Computed values

DFT-r2SCAN predicts that trigonal KNaTeO3·3H2O [P31c] has a B/G of 1.69, a longitudinal sound velocity of 4.16 km s⁻¹, a shear wave velocity of 2.39 km s⁻¹, a mean sound velocity vm of 2.66 km s⁻¹, a θD of 357 K and a theoretical minimum κL of 1.0 W/m-K.
DFT-r2SCAN gives orthorhombic La2Mg4PdPt [Amm2] (remark: metallic, and in good metals electrons carry most of the heat) a B/G of 2.22, a longitudinal sound velocity of 4.02 km s⁻¹, a shear wave velocity of 2.14 km s⁻¹, a mean sound velocity vm of 2.39 km s⁻¹, a θD of 248 K and a theoretical minimum κL of 0.56 W/m-K.
DFT-r2SCAN gives tetragonal VPdPt6 [P4/mmm] (remark: metallic, and in good metals electrons carry most of the heat) a B/G of 2.70, a longitudinal sound velocity of 4.51 km s⁻¹, a shear wave velocity of 2.25 km s⁻¹, a mean sound velocity vm of 2.52 km s⁻¹, a θD of 305 K and a theoretical minimum κL of 0.83 W/m-K.
r²SCAN+rVV10 gives monoclinic Sr3Ga2Sb4 [C2/c] a B/G of 1.78, a longitudinal sound velocity of 3.66 km s⁻¹, a shear wave velocity of 2.07 km s⁻¹, a mean sound velocity vm of 2.30 km s⁻¹, a θD of 215 K and a theoretical minimum κL of 0.43 W/m-K.
r²SCAN+rVV10 predicts that rhombohedral HfP2Se6 [R3] has a B/G of 1.39, a longitudinal sound velocity of 2.74 km s⁻¹, a shear wave velocity of 1.66 km s⁻¹, a mean sound velocity vm of 1.83 km s⁻¹, a θD of 182 K and a theoretical minimum κL of 0.38 W/m-K.
r²SCAN+U gives trigonal FeAlTeO6 [P-31c] a B/G of 1.77, a longitudinal sound velocity of 7.81 km s⁻¹, a shear wave velocity of 4.43 km s⁻¹, a mean sound velocity vm of 4.93 km s⁻¹, a θD of 676 K and a theoretical minimum κL of 2.0 W/m-K.
DFT-r2SCAN predicts that cubic ordered Ba0.125Sr0.75Ca0.125 [Pm-3] (remark: metallic, and in good metals electrons carry most of the heat) has a B/G of 1.75, a longitudinal sound velocity of 2.77 km s⁻¹, a shear wave velocity of 1.58 km s⁻¹, a mean sound velocity vm of 1.75 km s⁻¹, a θD of 136 K and a theoretical minimum κL of 0.22 W/m-K.
DFT-r2SCAN predicts that Y2RhSb [P21/m] (remark: metallic, and in good metals electrons carry most of the heat) has a B/G of 2.25, a longitudinal sound velocity of 4.40 km s⁻¹, a shear wave velocity of 2.33 km s⁻¹, a mean sound velocity vm of 2.60 km s⁻¹, a θD of 266 K and a theoretical minimum κL of 0.60 W/m-K.
DFT-r2SCAN predicts that wolframite-type ScNbO4 [P2/c] has a B/G of 2.61, a longitudinal sound velocity of 7.53 km s⁻¹, a shear wave velocity of 3.79 km s⁻¹, a mean sound velocity vm of 4.25 km s⁻¹, a θD of 559 K and a theoretical minimum κL of 1.6 W/m-K.
DFT-r2SCAN predicts that tetragonal Sc5NiPd4 [P4/mmm] (remark: metallic, and in good metals electrons carry most of the heat) has a B/G of 2.82, a longitudinal sound velocity of 5.12 km s⁻¹, a shear wave velocity of 2.51 km s⁻¹, a mean sound velocity vm of 2.82 km s⁻¹, a θD of 324 K and a theoretical minimum κL of 0.84 W/m-K.
DFT-r2SCAN gives rhombohedral MnCr2TiSe6 [R3] a B/G of 2.09, a longitudinal sound velocity of 4.79 km s⁻¹, a shear wave velocity of 2.59 km s⁻¹, a mean sound velocity vm of 2.89 km s⁻¹, a θD of 313 K and a theoretical minimum κL of 0.73 W/m-K.
DFT-r2SCAN gives orthorhombic La4Rh3Pd [Pmm2] (remark: metallic, and in good metals electrons carry most of the heat) a B/G of 4.29, a longitudinal sound velocity of 3.52 km s⁻¹, a shear wave velocity of 1.48 km s⁻¹, a mean sound velocity vm of 1.68 km s⁻¹, a θD of 173 K and a theoretical minimum κL of 0.43 W/m-K.
r²SCAN+rVV10 predicts that orthorhombic BaAl2Te2Se2 [Cccm] has a B/G of 1.86, a longitudinal sound velocity of 3.29 km s⁻¹, a shear wave velocity of 1.84 km s⁻¹, a mean sound velocity vm of 2.05 km s⁻¹, a θD of 192 K and a theoretical minimum κL of 0.38 W/m-K.
DFT-r2SCAN gives filled skutterudite ThOs4As12 a B/G of 1.42, a longitudinal sound velocity of 5.36 km s⁻¹, a shear wave velocity of 3.23 km s⁻¹, a mean sound velocity vm of 3.57 km s⁻¹, a θD of 402 K and a theoretical minimum κL of 0.94 W/m-K.
DFT-r2SCAN gives Ti3CuAl2C [Fd-3m] (remark: metallic, and in good metals electrons carry most of the heat) a B/G of 1.31, a longitudinal sound velocity of 8.15 km s⁻¹, a shear wave velocity of 5.01 km s⁻¹, a mean sound velocity vm of 5.53 km s⁻¹, a θD of 690 K and a theoretical minimum κL of 1.8 W/m-K.
DFT-r2SCAN gives monoclinic Nb2Se3 [P21/m] (remark: metallic, and in good metals electrons carry most of the heat) a B/G of 1.60, a longitudinal sound velocity of 4.37 km s⁻¹, a shear wave velocity of 2.55 km s⁻¹, a mean sound velocity vm of 2.83 km s⁻¹, a θD of 307 K and a theoretical minimum κL of 0.70 W/m-K. Experiment gives Nb2Se3 (P21/m) a Debye temperature of 223 K (monoclinic, Mo2S3 type, single crystal, calorimetric, relaxation calorimetry).
DFT-r2SCAN predicts that monoclinic YScGe2O7 [C2] has a B/G of 2.90, a longitudinal sound velocity of 6.64 km s⁻¹, a shear wave velocity of 3.23 km s⁻¹, a mean sound velocity vm of 3.63 km s⁻¹, a θD of 458 K and a theoretical minimum κL of 1.3 W/m-K.
DFT-r2SCAN gives orthorhombic EuMgSi [Pnma] (remark: metallic, and in good metals electrons carry most of the heat) a B/G of 1.36, a longitudinal sound velocity of 4.56 km s⁻¹, a shear wave velocity of 2.78 km s⁻¹, a mean sound velocity vm of 3.07 km s⁻¹, a θD of 318 K and a theoretical minimum κL of 0.68 W/m-K.
r²SCAN+rVV10 gives orthorhombic Ba2InSnS5 [Cmc21] (remark: metallic, and in good metals electrons carry most of the heat) a B/G of 2.00, a longitudinal sound velocity of 3.91 km s⁻¹, a shear wave velocity of 2.14 km s⁻¹, a mean sound velocity vm of 2.39 km s⁻¹, a θD of 239 K and a theoretical minimum κL of 0.51 W/m-K.
r²SCAN+U predicts that MnV2O4 [I41/a] has a B/G of 2.96, a longitudinal sound velocity of 7.33 km s⁻¹, a shear wave velocity of 3.54 km s⁻¹, a mean sound velocity vm of 3.98 km s⁻¹, a θD of 531 K and a theoretical minimum κL of 1.6 W/m-K.
DFT-r2SCAN predicts that monoclinic WNi2Rh6 [C2/m] (remark: metallic, and in good metals electrons carry most of the heat) has a B/G of 2.04, a longitudinal sound velocity of 5.91 km s⁻¹, a shear wave velocity of 3.22 km s⁻¹, a mean sound velocity vm of 3.59 km s⁻¹, a θD of 451 K and a theoretical minimum κL of 1.2 W/m-K.
r²SCAN+rVV10 gives orthorhombic Rb4Ag2SbP [Amm2] a B/G of 2.46, a longitudinal sound velocity of 2.71 km s⁻¹, a shear wave velocity of 1.39 km s⁻¹, a mean sound velocity vm of 1.56 km s⁻¹, a θD of 144 K and a theoretical minimum κL of 0.29 W/m-K.
r²SCAN+U gives orthorhombic MnSO4 [Cmcm] a B/G of 1.85, a longitudinal sound velocity of 5.84 km s⁻¹, a shear wave velocity of 3.27 km s⁻¹, a mean sound velocity vm of 3.64 km s⁻¹, a θD of 472 K and a theoretical minimum κL of 1.3 W/m-K.
DFT-r2SCAN predicts that tetragonal Y5IrZn4 [P4/mmm] (remark: metallic, and in good metals electrons carry most of the heat) has a B/G of 1.99, a longitudinal sound velocity of 4.30 km s⁻¹, a shear wave velocity of 2.36 km s⁻¹, a mean sound velocity vm of 2.63 km s⁻¹, a θD of 279 K and a theoretical minimum κL of 0.64 W/m-K.